Simulation summary

cubic As₃SeY₄ (space group No. 221) was studied in r2SCAN, where its volume equals 24.4 Å^3/atom.

Within r2SCAN, the (110) surface of Mg2NiF6 (space group P42/mnm) is found to have an E_ads of CO (this calculation's functional) of -0.87 eV and a CO bond distance in the adsorbed state of 1.120 Å.

Within a hydrogen-like model (on r²SCAN+rVV10's band mass), F on O's site in PbHfO3 (space group Pbam) (remark: a hydrogen-like estimate) is found to have an E_C − E_D of the dopant (HSE06) of 0.00 eV and a HSE06 trap depth of the deepest defect level, relative to the nearest band edge of 0.00 eV.

Within r2SCAN, hexagonal CsNiO₉V₃ (space group No. 188) (remark: the magnetic order is undecided) is found to have a magnetization M of 0.14 Bohr magnetons per atom.

Within HSE06, tetragonal barium metaniobate (space group No. 75) is found to have a calculated band-gap energy of 3.94 eV. Measurements on BaNb2O6 (C2221) find a band gap of 3.77 eV (powder, diffuse reflectance).

Within vdW-DF3-opt2, monoclinic Cs₃Cu₈Sb₄ (space group No. 12) is found to have a volume of 26.3 Å^3/atom.

triclinic Ni₄Pt₇(013̄) (space group No. 2) was studied in r2SCAN, where its E_surf equals 1.72 J m⁻².

tetragonal IMg₄SbTe₂ (space group No. 121) was studied in r²SCAN+rVV10, where its shear modulus G equals 11 GPa and its E-modulus equals 29 GPa.